Q: What does r2SCAN give for La₂PN [P4/mmm]?
A: The volume is 23.6 Å³ per atom.

Q: What does PBEsol give for Ti₂LaNaS₆ [P4/mmm]?
A: The volume is 20.6 Å³ per atom.

Task: estimate the PET-OMat-S (machine-learned potential) result for SiO₂ (silicon dioxide) [Cc] (uniaxial [010] strain of +1%).
Answer: volume 15.9 Å³ per atom
In experiments on unstrained SiO2 (Cc), the volume is 14.65 Å³/atom (diffraction).

Task: estimate the PBEsol result for Sn₃MoS₈ [R-3m].
Answer: volume 22.7 Å³ per atom

Q: What does PBEsol give for Sn₃Zn₂O₈ [P6₃mc] (ε_biax = -3% in the (0001) plane)?
A: The volume is 11.9 Å³ per atom.

Q: What does rVV10 give for 2H-niobium disulphide?
A: The volume is 20.2 Å³ per atom.

Task: estimate the PBE result for TiCo2PdSi8 [P4/mmm].
Answer: volume 14.6 Å³ per atom

Q: What does PET-OMat-S (machine-learned potential) give for wurtzite copper iodide [P6₃mc] (uniaxial [0001] strain of +3%)?
A: The volume is 28.2 Å³ per atom.
In the lab, unstrained CuI (P63mc) shows a volume of 28.51 Å³/atom (diffraction).

Q: What does MACE-MPA-0 (machine-learned potential) give for CrN (chromium mononitride) [I4/mmm] (pressurized to 10 GPa)?
A: The volume is 8.2 Å³ per atom.
Experiment gives CrN (Fm-3m) at ambient pressure a volume of 8.92 Å³/atom (diffraction).

Q: What does PET-OMat-S (machine-learned potential) give for HfTiO4 [Cm] (-1% uniaxial strain along [010])?
A: The volume is 13.5 Å³ per atom.

Q: What does r2SCAN+D3(BJ) give for PI3 [R-3] (at 4 GPa)?
A: The volume is 30.8 Å³ per atom.

Task: estimate the r2SCAN result for SrAl2HfO6 [R32] (at 3 GPa).
Answer: volume 10.0 Å³ per atom

Task: estimate the RPBE result for B1 lead(II) sulfide.
Answer: volume 28.0 Å³ per atom
Measurements on PbS (Fm-3m) find a volume of 25.98 Å³/atom (200 K, diffraction).

Q: What does PET-OMat-S (machine-learned potential) give for AgCu3As4S4 [Pm] (-3% biaxial strain in the (001) plane)?
A: The volume is 20.0 Å³ per atom.

Task: estimate the PET-OMat-S (machine-learned potential) result for Ta₂Se₈I [I422] (ε_biax = +1.6% in the (001) plane).
Answer: volume 29.3 Å³ per atom

Q: What does PET-OMAD-S+D3(BJ) (machine-learned potential) give for SbSI (antimony sulfide iodide) [Pnma] (Pnma symmetry before optimization)?
A: The volume is 26.3 Å³ per atom.
Experimentally, SbSI (Pnma) has a volume of 29.49 Å³/atom (diffraction).